Computed values

BiScSe3 in P21/m was studied in HSE06, where its calculated minimum direct band gap equals 1.784 eV.
A (110)-oriented surface of TlLiSe2 in I-42d (film thickness 4.2 Å) was studied in HSE06, where its calculated minimum direct band gap equals 2.471 eV.
NbTl2CsTe4 in I-42m was studied in MGGAC, where its calculated minimum direct band gap equals 2.016 eV.
A (11-20)-oriented surface of ordered Hg0.5Zn0.5O in R-3m (film thickness 9.6 Å) was studied in r²SCAN, where its calculated minimum direct band gap equals 1.444 eV.
ZnSr2PAs in Cmc21 was studied in r²SCAN, where its calculated minimum direct band gap equals 0.907 eV.
Within LDA, a (101)-oriented surface of TlSe-type InKS2 in I4/mcm (film thickness 12.6 Å) is found to have a calculated minimum direct band gap of 2.030 eV.
A (11-20)-oriented surface of ordered In0.75Ga0.25As in P3m1 (film thickness 10.5 Å) was studied in HISS+SOC, where its calculated minimum direct band gap equals 1.651 eV. In experiments on bulk In0.75Ga0.25As (alloy, F-43m), the band gap is 0.57 eV (12 K, band-to-band photoluminescence peak).
Within r²SCAN, a (11-20)-oriented surface of CaAl2Si2-type Mg2BaAs2 in P-3m1 (film thickness 8.9 Å) is found to have a calculated minimum direct band gap of 1.710 eV.
Within HISS, a (010)-oriented surface of BiOsSe in P21/c (film thickness 16.0 Å) is found to have a calculated minimum direct band gap of 0.986 eV.
Within vdW-DF, a (110)-oriented surface of rock-salt SrS in Fm-3m (film thickness 4.2 Å) is found to have a calculated minimum direct band gap of 3.002 eV. In experiments on bulk SrS (NaCl type, Fm-3m), the smallest direct gap is 4.83 eV (single crystal, 2 K, direct gap at X point).
Within HSE06, a (11-20)-oriented surface of Au2Sr2PAs in P-6m2 (film thickness 8.8 Å) is found to have a calculated minimum direct band gap of 1.018 eV.
A (010)-oriented surface of TlI3 in Pnma (film thickness 12.4 Å) was studied in HSE06, where its calculated minimum direct band gap equals 2.597 eV.
Within HSE06, a (11-20)-oriented surface of Cu2ThP2 in P-3m1 (film thickness 5.9 Å) is found to have a calculated minimum direct band gap of 0.805 eV.
A (010)-oriented surface of Sn5SrTe6 in C2/m (film thickness 20.2 Å) was studied in HSE06, where its calculated minimum direct band gap equals 0.745 eV.
CuCs5Sb2 in R-3m was studied in HSE06, where its calculated minimum direct band gap equals 1.811 eV.
Within HSE06, beta-Ca3N2 is found to have a calculated minimum direct band gap of 1.835 eV. In experiments on Ca3N2 (α, anti-bixbyite, Ia-3), the band gap is 1.55 eV.